First-principles data

| Crystal | Symmetry | System | Functional | Remark | Volume [Å³ per atom] | experimental value |
|---|---|---|---|---|---|---|
| FeB-type HfSi | Pnma | - | r2SCAN | - | 16.9 | volume = 16.97 Å³/atom (diffraction) |
| ScRhZnAu | Pmmm | - | PET-MAD-S 1.6 (machine-learned potential) | - | 15.9 | - |
| trigonal Al3P2As | P3m1 | - | PBEsol | - | 21.3 | - |
| Ga2TeSH2 | P1 | - | HSE06+D3(BJ) | - | 20.3 | - |
| rhombohedral Ti2GeO | R3m | - | MACE-MPA-0 (machine-learned potential) | doubtful: it relaxed to a cell whose proportions differ from the given one's by over 8% | 12.7 | - |
| monoclinic Ca-Au-In-Ga compound CaAuInGa | C2/m | at 4.5 GPa | HSE06 | - | 20.6 | - |
| cubic chromium dioxide | Pa-3 | - | HSE06 | - | 8.8 | CrO2 (P42/mnm): volume = 9.50 Å³/atom (diffraction) |
| tetragonal Ba2IrZnN (barium iridium zinc nitride) | P4/mmm | +2% uniaxial strain along [110] | PBEsol | - | 24.5 | - |
| tetragonal Au-Ag-Zn compound AuAg2Zn | P4/mmm | - | optB88-vdW | - | 17.0 | - |
| tetragonal Pd8Te (palladium telluride) | I4/mmm | +1% uniaxial strain along [001] | PBEsol | - | 15.2 | - |
| rhombohedral Pb4CdSTe4 | R-3m | - | LDA | - | 29.3 | - |
| L10 iron platinum | - | at 12 GPa | PBEsol | - | 12.8 | FePt (P4/mmm) at ambient pressure: volume = 13.80 Å³/atom (diffraction) |